Simulation summary

* rhodium dioxide (Pa-3): DFT-r2SCAN heat of formation -0.90 eV atom⁻¹; vs experiment: RhO2 (P42/mnm): formation enthalpy = -245 kJ/mol (extrapolated from measurements at 850 to 1,050 K, at 298 K, from a solid-state electrochemical cell's emf)
* HfRh3Si2 (C2/m): DFT-r2SCAN heat of formation -0.93 eV atom⁻¹
* Ni12GaAs3 (P4/mmm): DFT-r2SCAN heat of formation -0.17 eV atom⁻¹
* Ba3Zn2NpO9 (P-3m1): DFT-r2SCAN heat of formation -2.52 eV atom⁻¹
* NiSiAsP2 (Cm): DFT-r2SCAN heat of formation -0.24 eV atom⁻¹
* CaFeSi4O10 (P4/ncc): r2SCAN+U heat of formation -2.99 eV atom⁻¹
* Cr2Pd9Au (P4/mmm): DFT-r2SCAN heat of formation -0.13 eV atom⁻¹
* orthorhombic antimony selenide: r2SCAN+rVV10 heat of formation -0.22 eV atom⁻¹; vs experiment: formation enthalpy = -127.9 kJ/mol (powder, 298.15 K, direct-synthesis block calorimetry)
* CrIrPt2 (P4mm): DFT-r2SCAN heat of formation -0.23 eV atom⁻¹
* CrPt2Au (P4/mmm): DFT-r2SCAN heat of formation -0.22 eV atom⁻¹
* CrMnIr2 (Pmm2): DFT-r2SCAN heat of formation -0.33 eV atom⁻¹
* Sr2UO5 (P2_1/c): DFT-r2SCAN heat of formation -3.40 eV atom⁻¹; vs experiment: formation enthalpy = -617.2 kcal/mol (298 K, solution calorimetry)
* TaCo2B3 (Pnma): DFT-r2SCAN heat of formation -0.50 eV atom⁻¹
* Cs2MgBe2S4 (C2/m): DFT-r2SCAN heat of formation -1.36 eV atom⁻¹
* Th(SeO3)(SeO4) (P2_1/c): DFT-r2SCAN heat of formation -1.81 eV atom⁻¹
* CuZn2WO6 (P1): DFT-r2SCAN heat of formation -1.68 eV atom⁻¹
* MgNi3Ge2 (P6_3/mmc): DFT-r2SCAN heat of formation -0.30 eV atom⁻¹
* Y3Rh5B2 (P4/mbm): DFT-r2SCAN heat of formation -0.82 eV atom⁻¹
* zircon-type PbThV2O8 (I-4m2): DFT-r2SCAN heat of formation -2.82 eV atom⁻¹
* FeRhGe2 (Pmc2_1): DFT-r2SCAN heat of formation -0.23 eV atom⁻¹
* V3Mn2Fe (P4/mmm): DFT-r2SCAN heat of formation -0.18 eV atom⁻¹
* ScPdGa5 (P4/mmm): DFT-r2SCAN heat of formation -0.49 eV atom⁻¹
* BaSr2MgCl8 (P2/m): r2SCAN+rVV10 heat of formation -2.68 eV atom⁻¹
* Rb2LiAlP2 (Ibam): r2SCAN+rVV10 heat of formation -0.77 eV atom⁻¹